First-principles data

At the r2SCAN+rVV10 level, beta-tin(II) selenide ((001) in-plane biaxial strain of -3%) shows a calculated direct band gap of 0.566 eV. When unstrained SnSe (orthorhombic (GeS-type, Pnma)) is measured, the smallest direct gap is 1.07 eV (single crystal, 20 K, photoreflectance). At the evGW0@r2SCAN level, Ag2Al2S3Te (space group C2) (+1.6% uniaxial strain along [001]) shows a calculated direct band gap of 2.928 eV. According to HSE06, pyrochlore Lu2Pt2O7 has a calculated direct band gap of 3.794 eV and a median energy of optical transitions of 7.671 eV. At the HSE06+D3(BJ) level, Sb2O3 (diantimony trioxide) (space group #11) shows a calculated direct band gap of 3.962 eV. Measurements on Sb2O3 (orthorhombic, Pccn) find an optical gap of 3.3 eV. At the GW (G0W0 from PBE) level, Ag6AsPO8 (space group #146) ((10-10) in-plane biaxial strain of -4.5%) (remark: doubtful: the cells may differ in a second way, such as a distortion that only some of them made, so their differences needn't come from the stated change) shows a calculated direct band gap of 1.233 eV. At the WC level, ZnHF (space group #31) (using the MgHF cell parameters) shows a calculated direct band gap of 2.897 eV. According to GW (G0W0 from PBEsol), AsCl3 (arsenous chloride) (space group #148) (under 1.5 GPa) has a calculated direct band gap of 5.631 eV. According to HSE06+D3, C6H6AlIO2 (space group #2) (under 2 GPa) has a calculated direct band gap of 3.930 eV. At the HSE12s level, BaAg2SnSe2Te2 (space group #42) shows a calculated direct band gap of 1.127 eV. At the mTASK level, TiPt2Se6 (space group #12) (using the ZrPt2Se6 cell parameters) shows a calculated direct band gap of 0.870 eV. At the HSEsol level, 4H-germanium shows a calculated direct band gap of 0.575 eV. At the GW (G0W0 from PBE) level, AlBN2 (space group #156) ((0001) in-plane biaxial strain of +0.75%) shows a calculated direct band gap of 6.542 eV. At the HSE06+D3 level, CIN (space group Pmmn) shows a calculated direct band gap of 5.446 eV. According to HSE06, Cs2RbCd12As9 (space group #65) has a calculated direct band gap of 0.764 eV. According to r2SCAN+rVV10, W4S2Se5Te (space group #156) has a calculated direct band gap of 0.470 eV. According to TPSSh, HgN6 (space group #14) ((100) in-plane biaxial strain of +1.5%) has a calculated direct band gap of 3.363 eV.